compound	space group	case	functional	volume [Å³/atom]	experiment
zinc(II) oxide (ZnO)	-	-	r²SCAN	11.8	volume = 11.90 Å³/atom (298 K, diffraction)
TiCr2AlN4	P3m1	-	r²SCAN	9.5	-
Ca2OSe	R-3m	-	r²SCAN	19.4	-
W2V6La3SrNa4O24	C2	-	r²SCAN	11.4	-
Nb2TiS4	Pmma	-	r2SCAN+rVV10	17.4	-
nickel monophosphide (NiP)	I4/mmm	no spin	r2SCAN+rVV10	15.1	NiP (Pbca): volume = 12.72 Å³/atom (diffraction)
RuFeP3	Pmn2_1	-	r2SCAN+rVV10	13.2	-
alpha-Al2O3	R-3c	-	r²SCAN	8.5	volume = 8.50 Å³/atom (diffraction)
CuMnO2	C2/m	-	r²SCAN	11.4	volume = 11.38 Å³/atom (diffraction)
Cr2ReO5	C2/c	-	r2SCANh	10.4	-
Hf2ScN	C222_1	-	r²SCAN	17.6	-
Ru3Te5	C2/c	-	r2SCAN+rVV10	22.5	-
Ge3MoO6	Pmn21	-	r2SCAN+U	10.9	-
ReMg6O8	Fm-3m	-	r²SCAN	10.2	-
Au6Ti	I4/mmm	-	r²SCAN	18.7	-
AlZrCo2	Fm-3m	-	r²SCAN	14.1	-
Hf4S5	Cm	no spin	r2SCAN+rVV10	18.4	-
orthorhombic CoSe2	Pnnm	-	r²SCAN	17.4	CoSe2 (Pa-3): volume = 16.76 Å³/atom (diffraction)
Ni2Se3	Pmmn	-	r2SCAN+rVV10	20.6	-
Mn2TiC2	P-3m1	-	r²SCAN	10.1	-
In2MnZnCu2O6	Pm	-	r2SCAN+U	13.3	-
Zn2SrAsP	P2_1/m	-	r²SCAN	21.4	-
MnCdGeO4	Pnma	-	r2SCAN+U+rVV10	12.9	-
CrScF5	C2/c	-	r2SCAN+U	14.8	-
IrLuBaRbO6	F-43m	-	r²SCAN	14.1	-
MgHgSi2P4	I-4	-	r²SCAN	21.0	-
BaSrZrO4	P-1	-	r²SCAN	16.1	-
BiBaCs	Pnma	-	r2SCAN+rVV10	49.3	-
Fe3CoO6	R3	-	r²SCAN	9.6	-
MgCs2Ge4	Imm2	-	HSE	41.9	-
Ti3LaO6	P2_12_12_1	-	r2SCAN+U	12.1	-
ordered Hg0.5Cd0.5Te	R3m	-	r2SCAN+rVV10	34.7	-